Calculated properties

Hf3CO2 (Immm), biaxial ε_∥ = -2%, (001) plane
functional: DFT (PBEsol)
volume: 12 Å³ per atom

TiAl2Si (I-4m2), in the ZrAl2Si lattice
functional: DFT (PBEsol)
remark: doubtful
phonon-limited resistivity at 300 K: 58 μΩ cm

Mo3Ru (Immm)
functional: DFT (r2SCAN)
density: 10.63 g/cm³
mean distance to the nearest neighbour: 2.643 Å
lattice constant a: 3.123 Å
lattice constant b: 4.436 Å
lattice constant c: 8.769 Å
mean distance from the Mo site to its 8 nearest neighbours: 2.692 Å

AtCl3 (Cmc21)
functional: rVV10
remark: without LO-TO splitting
highest zone-center phonon: 291 cm⁻¹

Zr2Al3 (Fdd2)
functional: DFT (r2SCAN)
density: 4.699 g/cm³
mean distance to the nearest neighbour: 2.734 Å
lattice constant a: 9.595 Å
lattice constant b: 13.95 Å
lattice constant c: 5.565 Å
mean distance from the Zr site to its 15 nearest neighbours: 3.202 Å
measured: density 4.7 g/cm³ (X-ray density), a = 9.601, b = 13.91, c = 5.578 Å (on the paper's own axes)

V3Au5 (Amm2), in the V3Ir5 lattice
functional: DFT (r2SCAN)
remark: doubtful
mean distance to the nearest neighbour: 2.648 Å
mean distance from the Au site to its 12 nearest neighbours: 2.690 Å

Ag2CuSiTe4 (I-42m), +2% uniaxial strain along [001]
functional: DFT (r2SCAN)
mean transverse strain: -0.862 %

HfLi2 (P6/mmm)
functional: PET-MAD-S 1.6 (machine-learned potential)
bulk modulus: 51 GPa

Mg3ZnTe4 (P-43m), +4.5% biaxial strain in the (111) plane
functional: hybrid DFT (HSE06)
calculated smallest direct gap: 2.260 eV

CaP (calcium monophosphide) (P-6m2)
functional: DFT (PBEsol)
lattice constant a: 4.428 Å
lattice constant c: 5.494 Å
density: 2.530 g/cm³
mean distance to the nearest neighbour: 2.632 Å

AgZrZn2 (P4/mmm)
functional: SOGGA
volume: 16 Å³ per atom

AlB2P3 (P3m1), pressure: 7.5 GPa
functional: DFT (PBEsol)
lattice constant a: 3.281 Å
lattice constant c: 17.19 Å
density: 2.933 g/cm³
mean distance to the nearest neighbour: 1.999 Å
shortest distance from B to its first shell of neighbours: 1.934 Å
longest distance from B to its first shell of neighbours: 1.994 Å

Li2H6PtO6 (P-3), -0.75% biaxial strain in the (0001) plane
functional: HSE06+D3
lattice constant a: 5.271 Å
lattice constant c: 4.482 Å
density: 4.788 g/cm³
mean distance to the nearest neighbour: 1.180 Å
shortest distance from H to its first shell of neighbours: 0.972 Å
longest distance from H to its first shell of neighbours: 0.972 Å
measured: unstrained Li2H6PtO6 (P-3): a = 5.341 Å

SiSTe (R-3m), biaxial ε_∥ = +1.5%, (0001) plane
functional: rev-vdW-DF2
volume: 23 Å³ per atom

ScIn3Ga2N6 (P3m1)
functional: DFT (r2SCAN)
lowest optical phonon at the zone centre (negative if imaginary): 50.36 cm⁻¹

NbMo3CN3 (P3m1)
functional: SevenNet-l3i5 (machine-learned potential)
volume: 11 Å³ per atom

InAlO3 (P21/m)
functional: mTASK
electron effective mass: 0.39 electron masses

ordered Sc0.25Al0.75N (P3m1), biaxial ε_∥ = -0.5%, (0001) plane
functional: DD-RSH-CAM
calculated smallest direct gap: 5.017 eV

ordered CdS0.5Te0.5 (P-4m2)
functional: PBEsol on HSE06 bands + spin-orbit coupling
remark: doubtful
electron mobility at 300 K (mean over directions): 654.7 cm²/(V s)
electron mobility at 300 K (in the basal plane): 649.6 cm²/(V s)
electron mobility at 300 K (along c): 664.9 cm²/(V s)
electron mobility at 300 K (along the stress): 649.6 cm²/(V s)
electron mobility at 300 K (across the stress, on average): 657.3 cm²/(V s)
hole mobility at 300 K (mean over directions): 101.7 cm²/(V s)

ZrTiAg2Si4 (P4mm)
functional: hybrid DFT (HSE06)
calculated band gap: 0.0 eV

ordered Ge0.25Si0.75 (Cm)
functional: GFN1-xTB (tight binding)
remark: without LO-TO splitting
highest zone-center phonon: 438 cm⁻¹
measured: Ge0.25Si0.75 (diamond-type random alloy, Fd-3m): highest zone-centre phonon 502 cm⁻¹ (film, 300 K, Raman scattering)

CaS3 (calcium trisulfide) (Aea2)
functional: DFT (PBEsol)
calculated band gap: 0.7 eV

wurtzite magnesium telluride, +1.5% biaxial strain in (0001), no Poisson relaxation
functional: hybrid DFT (HSE06)
calculated smallest direct gap: 3.109 eV
energy relative to the unstrained cell: 3.912 meV/atom
mean in-plane stress, positive in tension: 1.231 GPa
measured: unstrained MgTe (β, wurtzite, P63mc): band gap 3.49 eV (direct)

ZrSe (P4/nmm), in the ZrS lattice
functional: hybrid DFT (HSE06)
calculated band gap: 0.0 eV

AgAu5Zn4 (C2/m)
functional: DFT (PBEsol)
density: 14.36 g/cm³
mean distance to the nearest neighbour: 2.684 Å
lattice constant a: 4.620 Å
lattice constant b: 14.89 Å
lattice constant c: 4.604 Å
β of the conventional cell: 98.77 °

Sc6Al2NO (Fm-3m)
functional: hybrid DFT (HSE06)
formation energy: -1.4 eV per atom

Ti2TaGe (Fm-3m)
functional: DFT (PBEsol)
volume: 16 Å³ per atom

In4N3As (P3m1), uniaxially strained by -3.6% along [0001], zero transverse strain
functional: DFT (r2SCAN)
lowest optical phonon at the zone centre (negative if imaginary): 29.57 cm⁻¹

GdSc4 (I4/mmm)
functional: DFT (PBEsol)
formation energy: 0.0 eV per atom

Cd2HgZn3S6 (P3m1), +2% biaxial strain in (10-10), no Poisson relaxation
functional: DFT (PBEsol)
remark: doubtful
mean electronic relative permittivity: 7.026
long-wavelength refractive index (mean over directions): 2.651

Cr2In (I4/mmm)
functional: vdW-DF3-opt1
volume: 14 Å³ per atom

ordered Ga1.5Al1.5NAs2 (P3m1)
functional: DFT (r2SCAN)
calculated band gap: 0.0 eV